DFT results

Q: What does HISS give for B11 TiAg [P4/nmm] (+2.4% uniaxial strain along [110])?
A: The density of states within about 0.2 eV of the Fermi level is 0.292 states/eV per atom, the mean Fermi velocity is 4.477 10⁵ m/s, the energy relative to the unstrained cell is 1.976 meV/atom and the uniaxial stress, positive in tension is 1.817 GPa.

Q: What does r²SCAN+rVV10 give for 1T-stannic selenide?
A: The volume is 26.3 Å³/atom.
In experiments on it, the volume is 25.74 Å³/atom (diffraction).

Task: estimate the PBEsol result for In2Te [C2/m].
Answer: lowest optical phonon at the zone centre (negative if imaginary) 14.67 cm⁻¹

Q: What does r2SCAN give for aluminum gallium nitride (Al3GaN4) [Cm]?
A: The bulk modulus is 209 GPa.

Q: What does HSE06 give for scandium indium nitride (ScIn4N5) [I-4m2]?
A: The theoretical smallest direct gap is 1.269 eV.

Task: estimate the PBEsol result for Ca2Ni [I4/mcm] (on the lattice of Ca2Rh).
Answer: mean distance to the nearest neighbour 2.974 Å and mean distance from the Ni site to its 10 nearest neighbours 2.995 Å

Task: estimate the LDA result for CsBC [P-6m2].
Answer: density of states within about 0.2 eV of the Fermi level 0.089 states/eV per atom

Task: estimate the PBEsol result for intermetallic BaSrPdGa [R3m].
Answer: elastic constant C13 10.10 GPa, elastic constant C33 20.41 GPa, elastic constant C44 3.72 GPa, Drude plasma energy (mean over directions) 3.344 eV, Drude plasma energy (in the basal plane) 3.601 eV and resistivity times mean free path, ρλ (mean over directions) 18.34 10⁻¹⁶ Ω m²